Formula  Space group  System  Method  Volume [Å³ per atom]  experiment
lanthanum monogermanide  P6_3/mmc  wurtzite starting geometry  PBEsol  36.1  LaGe (Cmcm): volume = 26.46 Å³/atom (diffraction)
B4MnV2  Immm  -  MACE-MPA-0 (machine-learned potential)  8.4  -
AlB4N3P2  R3m  -  r2SCAN  9.1  -
As4Sn3  P-43m  3 GPa  r2SCAN  26.4  -
niobium(II) oxide  Pm-3m  -1.5% uniaxial deformation along [111]  PBEsol  12.2  unstrained NbO (Pm-3m): volume = 12.44 Å³/atom (diffraction)
CuLi14MnO9  P3  +2% biaxial strain parallel to (0001)  r2SCAN  9.3  -
Cr3V2  I4/mmm  -2% biaxial strain parallel to (001)  PBEsol  11.4  -
CGaTi2  R3m  +1% uniaxial deformation along [1-100]  r2SCAN  13.7  -
S6Sn2Zr  P-31c  -  HSE06+D3  23.7  -
Zr2Si  P-62m  -  PBEsol  19.3  Zr2Si (I4/mcm): volume = 19.29 Å³/atom (diffraction)
lead sulphide  I4/mmm  -  r2SCAN  26.6  PbS (Fm-3m): volume = 26.15 Å³/atom (diffraction)
Ba3CoC4  C2/m  -  PBEsol  19.9  -